Q: What does rev-vdW-DF2 give for rhombohedral elemental antimony (No. 166)?
A: The volume is 31.3 A^3/atom.
Experiment gives Sb (R-3m) a volume of 30.14 Å³/atom (diffraction).

Task: estimate the r2SCAN result for filled skutterudite Co4SnSb12.
Answer: volume 22.4 A^3/atom

Q: What does r²SCAN+U give for iron(II) orthosilicate olivine?
A: The volume is 11.1 A^3/atom.
When it is measured, the volume is 10.94 Å³/atom (153 K, diffraction).

Q: What does r²SCAN+U give for Cu6CrO8 (C2/m)?
A: The volume is 10.1 A^3/atom.

Q: What does r²SCAN+rVV10 give for orthorhombic TiSbTe (No. 71)?
A: The volume is 23.0 A^3/atom.

Task: estimate the r2SCAN result for Mo3Si4 (I4/mmm).
Answer: volume 13.7 A^3/atom

Task: estimate the r2SCAN result for tetragonal Fe5Ni4 (No. 139).
Answer: volume 11.3 A^3/atom

Q: What does r2SCAN give for cubic rubidium aluminate (No. 227)?
A: The volume is 16.1 A^3/atom.
As measured, it has a volume of 15.47 Å³/atom (diffraction).

Q: What does r²SCAN+U give for trirutile-type lithium hexafluoromolybdate(IV)?
A: The volume is 11.1 A^3/atom.
Measurements on it find a volume of 11.21 Å³/atom (diffraction).

Q: What does r2SCAN give for Y3Fe (Pnma) (no spin)?
A: The volume is 25.8 A^3/atom.

Q: What does r2SCAN give for tetragonal KCaP (No. 129)?
A: The volume is 31.3 A^3/atom.

Task: estimate the r²SCAN+rVV10 result for rhombohedral GaAlSb2 (No. 160).
Answer: volume 28.8 A^3/atom

Task: estimate the r²SCAN+U result for huebnerite manganese tungsten oxide.
Answer: volume 11.6 A^3/atom
Measurements on it find a volume of 11.50 Å³/atom (diffraction).

Q: What does r2SCAN give for orthorhombic YZn10Al2 (No. 69)?
A: The volume is 15.5 A^3/atom.

Task: estimate the r2SCAN result for YAlCO (R-3m).
Answer: volume 13.4 A^3/atom

Task: estimate the r2SCAN result for Fe5Al3 (P4/mbm).
Answer: volume 12.8 A^3/atom